DFT results

formula, space group, theory, result, expt.
Zn₂Cd₃S₃Se₂, Cm, PBE, mass density 4.814 g/cm³; mean distance to the closest neighbouring atom 2.448 angstrom; unit cell dimension a 13.71 angstrom; b 4.113 angstrom; lattice parameter c 10.16 angstrom; conventional-cell β 119.6 deg, -
Al4P2SbAs, Pm, PBEsol, mass density 3.292 g/cm³; mean distance to the closest neighbouring atom 2.419 angstrom; mean As–neighbor distance (4 nearest neighbors) 2.464 angstrom; mean Sb–neighbor distance (4 nearest neighbors) 2.582 angstrom, -
Fe₄Mn₃Pt, P4/mmm, PBE, mass density 10.02 g/cm³; mean distance to the closest neighbouring atom 2.463 angstrom; unit cell dimension a 5.795 angstrom; lattice parameter c 2.879 angstrom; mean Mn–neighbor distance (8 nearest neighbors) 2.478 angstrom, -
K₂Ag₂SiGeO₆, C2, PBEsol, mass density 4.620 g/cm³; mean distance to the closest neighbouring atom 1.932 angstrom; unit cell dimension a 6.151 angstrom; b 11.13 angstrom; lattice parameter c 5.187 angstrom; conventional-cell β 96.65 deg, -
Al₆PSb₅, Pm, r2SCAN, mass density 3.982 g/cm³; mean distance to the closest neighbouring atom 2.573 angstrom; unit cell dimension a 7.424 angstrom; b 4.289 angstrom; lattice parameter c 10.50 angstrom; conventional-cell β 90.04 deg, -
SnPb₃S₄, Pm3̄m, r2SCAN, mass density 6.880 g/cm³; mean distance to the closest neighbouring atom 2.970 angstrom; unit cell dimension a 5.941 angstrom; mean Pb–neighbor distance (6 nearest neighbors) 2.970 angstrom; mean Sn–neighbor distance (6 nearest neighbors) 2.970 angstrom, -
Si₁₀GeCSn₈, P1, PBE, mass density 4.423 g/cm³; mean distance to the closest neighbouring atom 2.376 angstrom; unit cell dimension a 7.111 angstrom; b 7.123 angstrom; lattice parameter c 10.92 angstrom; mean Ge–neighbor distance (4 nearest neighbors) 2.531 angstrom, -
Ba2Ca2LiMg3Zn4, Pm, PBE, mass density 3.656 g/cm³; mean distance to the closest neighbouring atom 3.064 angstrom; unit cell dimension a 6.018 angstrom; b 9.719 angstrom; lattice parameter c 6.158 angstrom; conventional-cell β 118.6 deg, -
TiNb₂Al₈, C2/m, PBE, mass density 4.189 g/cm³; mean distance to the closest neighbouring atom 2.728 angstrom; unit cell dimension a 9.513 angstrom; b 3.846 angstrom; lattice parameter c 10.01 angstrom; conventional-cell β 103.3 deg, -
normal spinel magnesium orthostannate, -, PBEsol, mass density 4.861 g/cm³; mean distance to the closest neighbouring atom 2.003 angstrom; unit cell dimension a 8.582 angstrom; mean Sn–neighbor distance (4 nearest neighbors) 1.971 angstrom, "density 4.74 g/cm³, a = 8.6 Å (H1_1 (spinel type), diffraction)"
Sn4S6TeSe, Pm, PBE+D3(BJ), mass density 4.985 g/cm³; mean distance to the closest neighbouring atom 2.625 angstrom; unit cell dimension a 6.496 angstrom; b 3.703 angstrom; lattice parameter c 12.10 angstrom; conventional-cell β 90.26 deg, -
Ge2Sc3SbSe4Te4, C222, PBE, mass density 5.250 g/cm³; mean distance to the closest neighbouring atom 2.819 angstrom; unit cell dimension a 8.123 angstrom; b 11.77 angstrom; lattice parameter c 8.127 angstrom; mean Sc–neighbor distance (6 nearest neighbors) 2.831 angstrom, -
wulfenite (lead molybdate), I4₁/a, r2SCAN, mass density 6.788 g/cm³; mean distance to the closest neighbouring atom 1.918 angstrom; unit cell dimension a 5.461 angstrom; lattice parameter c 12.05 angstrom; mean Mo–neighbor distance (4 nearest neighbors) 1.780 angstrom, "density 6.92 g/cm³ (wulfenite, 298 K), a = 5.44, c = 12.11 Å (scheelite, 298 K)"
Co₄CuAg₃, P6̄m2, LDA, mass density 10.26 g/cm³; mean distance to the closest neighbouring atom 2.531 angstrom; unit cell dimension a 5.192 angstrom; lattice parameter c 4.320 angstrom; mean Ag–neighbor distance (12 nearest neighbors) 2.622 angstrom; mean Cu–neighbor distance (12 nearest neighbors) 2.587 angstrom, -
Ti₃CoNi₂GeSi₂, Pm, PBEsol, mass density 6.406 g/cm³; mean distance to the closest neighbouring atom 2.398 angstrom; unit cell dimension a 6.034 angstrom; b 3.645 angstrom; lattice parameter c 6.087 angstrom; conventional-cell β 119.7 deg, -
Rb₂ZnNiCl₆, P3̄m1, PBEsol, mass density 3.451 g/cm³; mean distance to the closest neighbouring atom 2.601 angstrom; unit cell dimension a 6.921 angstrom; lattice parameter c 5.888 angstrom; mean Ni–neighbor distance (6 nearest neighbors) 2.379 angstrom; mean Zn–neighbor distance (6 nearest neighbors) 2.435 angstrom, -
Ni₄CuAgTe₈, F4̄3m, PBEsol, mass density 7.394 g/cm³; mean distance to the closest neighbouring atom 2.570 angstrom; unit cell dimension a 10.86 angstrom; mean Ag–neighbor distance (4 nearest neighbors) 2.651 angstrom; mean Cu–neighbor distance (4 nearest neighbors) 2.564 angstrom, -
Na4SiGeO6, Cm, PBE, mass density 2.881 g/cm³; mean distance to the closest neighbouring atom 1.896 angstrom; unit cell dimension a 6.235 angstrom; b 10.79 angstrom; lattice parameter c 4.945 angstrom; conventional-cell β 90.12 deg, -
CoNi₂RuSi₈, P4/mmm, PBE, mass density 5.082 g/cm³; mean distance to the closest neighbouring atom 2.343 angstrom; unit cell dimension a 5.506 angstrom; lattice parameter c 5.410 angstrom; mean Ni–neighbor distance (8 nearest neighbors) 2.365 angstrom; mean Co–neighbor distance (8 nearest neighbors) 2.329 angstrom, -
M'-type lutetium tantalate, -, r2SCAN, mass density 9.771 g/cm³; mean distance to the closest neighbouring atom 1.965 angstrom; unit cell dimension a 5.054 angstrom; b 5.427 angstrom; lattice parameter c 5.233 angstrom; conventional-cell β 96.06 deg, "a = 5.237, b = 5.424, c = 5.058 Å (M'-type fergusonite, P2/a, ceramic, P2/a setting, powder XRD, on the paper's own axes); LuTaO4 (phase not stated): density 9.75 g/cm³"
ordered Zn₀.₅Cd₀.₅S, P4̄m2, PBEsol, mass density 4.604 g/cm³; mean distance to the closest neighbouring atom 2.380 angstrom; mean Cd–neighbor distance (4 nearest neighbors) 2.508 angstrom; mean Zn–neighbor distance (4 nearest neighbors) 2.338 angstrom, -
NbVN₂, P6̄, PBEsol, mass density 6.926 g/cm³; mean distance to the closest neighbouring atom 1.967 angstrom; unit cell dimension a 5.037 angstrom; lattice parameter c 5.626 angstrom; mean Nb–neighbor distance (6 nearest neighbors) 2.131 angstrom, -
CsRbO, F4̄3m, PBEsol, mass density 4.752 g/cm³; mean distance to the closest neighbouring atom 2.985 angstrom; mean Rb–neighbor distance (4 nearest neighbors) 2.985 angstrom; mean Cs–neighbor distance (4 nearest neighbors) 2.985 angstrom, -
Ti₃InO₆, R3, PBE, mass density 5.190 g/cm³; mean distance to the closest neighbouring atom 2.021 angstrom; unit cell dimension a 5.249 angstrom; lattice parameter c 14.26 angstrom; mean In–neighbor distance (6 nearest neighbors) 2.232 angstrom; mean Ti–neighbor distance (6 nearest neighbors) 2.071 angstrom, -
Pb₂Ge₂Se₂STe₃, Cm, LDA, mass density 7.277 g/cm³; mean distance to the closest neighbouring atom 2.671 angstrom; unit cell dimension a 19.59 angstrom; b 3.966 angstrom; lattice parameter c 6.834 angstrom; conventional-cell β 103.2 deg, -
ordered Al₀.₂₅Ga₀.₇₅, Pm3̄m, r2SCAN, mass density 5.739 g/cm³; mean distance to the closest neighbouring atom 2.891 angstrom; mean Al–neighbor distance (12 nearest neighbors) 2.891 angstrom; mean Ga–neighbor distance (12 nearest neighbors) 2.891 angstrom, -
ordered Cd₀.₂₅Hg₀.₇₅Te, P4̄3m, LDA, mass density 7.687 g/cm³; mean distance to the closest neighbouring atom 2.774 angstrom; unit cell dimension a 6.419 angstrom; mean Cd–neighbor distance (4 nearest neighbors) 2.768 angstrom; mean Hg–neighbor distance (4 nearest neighbors) 2.784 angstrom, -
HfZrMoW3, R3m, PBE, mass density 13.73 g/cm³; mean distance to the closest neighbouring atom 2.844 angstrom; unit cell dimension a 5.405 angstrom; lattice parameter c 13.15 angstrom; mean W–neighbor distance (6 nearest neighbors) 2.698 angstrom; mean Mo–neighbor distance (6 nearest neighbors) 2.690 angstrom, -
BaSrCu₄O₄, I4̄m2, PBEsol, mass density 5.856 g/cm³; mean distance to the closest neighbouring atom 1.968 angstrom; unit cell dimension a 5.579 angstrom; lattice parameter c 9.895 angstrom; mean Sr–neighbor distance (6 nearest neighbors) 2.674 angstrom; mean Ba–neighbor distance (6 nearest neighbors) 2.732 angstrom, -
Pb4TeS3, Pm-3m, r2SCAN, mass density 7.534 g/cm³; mean distance to the closest neighbouring atom 3.072 angstrom; unit cell dimension a 6.145 angstrom; mean Te–neighbor distance (6 nearest neighbors) 3.072 angstrom; mean S–neighbor distance (6 nearest neighbors) 3.072 angstrom, -
ordered Rb₀.₅Na₀.₅O, Pmmn, r2SCAN, mass density 3.366 g/cm³; mean distance to the closest neighbouring atom 2.063 angstrom; unit cell dimension a 3.833 angstrom; b 5.439 angstrom; lattice parameter c 19.95 angstrom; mean Na–neighbor distance (6 nearest neighbors) 2.454 angstrom, -
CaPb₃, Pm3̄m, PBEsol, mass density 9.534 g/cm³; mean distance to the closest neighbouring atom 3.441 angstrom; unit cell dimension a 4.866 angstrom; mean Ca–neighbor distance (12 nearest neighbors) 3.441 angstrom; mean Pb–neighbor distance (12 nearest neighbors) 3.441 angstrom, a = 4.89 Å (L1_2)